hexagonal TlNbGe2 [P6_3mc, #186]; PBE; enthalpy of formation: 0.29 eV atom⁻¹
rhombohedral GaAlSb2 [R3m, #160]; HSE06@PBE; calculated bandgap energy: 0.64 eV
zinc-blende cadmium sulfide [F-43m, #216], at 1 GPa; r2SCAN; orientationally averaged effective hole mass (harmonic average): 0.330 m0; vs measured: CdS (wurtzite, zincblende) at ambient pressure: hole mass 0.8 m_e (300 K)
rhombohedral CrVO3 [R3c, #161]; r2SCAN; D(E) averaged from about 0.2 eV below to about 0.2 eV above EF: 0.354 states/eV per atom; spin polarisation in the vicinity of the Fermi level: -100 %; largest atomic spin magnetic moment: 2.201 μB
monoclinic MgZnO2 [Cm, #8]; LDA; a: 11.54 Å; b: 3.222 Å; unit cell dimension c: 5.528 Å; D_calc: 4.455 g/cm3; average nearest-neighbor distance: 1.939 Å; β (conventional cell): 118.0 degrees
LaScSi2O7 [C2]; SevenNet-l3i5 (machine-learned potential); lowest optical phonon frequency at Γ (imaginary shown as negative): 75.86 cm-1
orthorhombic BaCaPI [Pmm2, #25]; PBEsol; a: 4.710 Å; b: 4.880 Å; unit cell dimension c: 7.690 Å; D_calc: 3.150 g/cm3; average nearest-neighbor distance: 2.900 Å
rhombohedral AgAsO3 [R3m, #160]; rSCAN; volume: 14.4 A^3/atom; vs measured: AgAsO3 (Pca21): volume 13.57 Å³/atom (diffraction)
monoclinic Sc2PCl2Br [P2/m, #10]; PBE+D3(BJ); lowest optical phonon frequency at Γ (imaginary shown as negative): -54.81 cm-1
H3AlO3 [P212121], -1% biaxial strain in the (001) plane; PBE (remark: doubtful); orientationally averaged effective hole mass (harmonic average): 2.295 m0
rhombohedral Sr2ScTaO6 [R-3, #148]; PBEsol; calculated bandgap energy: 3.46 eV
hexagonal LaRu3Si2 [P6/mmm, #191], -1.2% biaxial strain in the (0001) plane; PBEsol; D(E) averaged from about 0.2 eV below to about 0.2 eV above EF: 0.882 states/eV per atom; strain energy Es: 3.833 meV atom⁻¹; mean in-plane normal stress in the tension-positive convention: -3.103 GPa
monoclinic Ce2Cl3Br3 [Pm, #6], -3.6% uniaxial strain along [010], other dimensions held; PBE; D(E) averaged from about 0.2 eV below to about 0.2 eV above EF: 1.464 states/eV per atom; spin polarisation in the vicinity of the Fermi level: 100 %; largest atomic spin magnetic moment: 0.984 μB; strain energy Es: 7.655 meV atom⁻¹; applied uniaxial stress (σ > 0 for tension): -2.360 GPa
rhombohedral Sn2GeSiO8 [R3m, #160]; PBE; orientationally averaged effective hole mass (harmonic average): 2.908 m0
cubic silver [Fm-3m, #225]; PBE; a: 4.146 Å; D_calc: 10.06 g/cm3; average nearest-neighbor distance: 2.931 Å; vs measured: a = 4.1 Å, density 10490 kg/m³ (>99% pure)
hexagonal perovskite cesium magnesium chloride, -1.2% biaxial strain in the (0001) plane; PBE; total (electronic + ionic) dielectric constant: 8.7
TaNbRu2 [P4mm]; PET-OMat-S (machine-learned potential); volume: 16.2 A^3/atom
rhombohedral TiNb4C2N3 [R-3m, #166]; PBE; a: 3.119 Å; unit cell dimension c: 38.39 Å; D_calc: 7.480 g/cm3; average nearest-neighbor distance: 2.199 Å; shortest N nearest-neighbour distance: 2.205 Å; longest center-to-vertex distance in the N coordination polyhedron: 2.246 Å
tetragonal In2WO6 [P4_2/mnm, #136], +2% biaxial strain in the (001) plane; HSE06+D3(BJ)-ATM; calculated smallest direct gap: 2.942 eV
hexagonal WSSe [P-6m2, #187]; PBE+D3(BJ); volume: 18.6 A^3/atom
monoclinic SnPbBr4 [P2/m, #10]; SCAN; me*: 0.41 m0
monoclinic Ge2Sb2Se2Te3 [Cm, #8]; mBJ; calculated smallest direct gap: 0.208 eV
trigonal Cd5HgTe6 [P3m1, #156]; BLYP; calculated bandgap energy: 0.41 eV
trigonal yttrium oxyselenide [P-3m1, #164], -2% uniaxial strain along [0001]; LAK; volume: 17.7 A^3/atom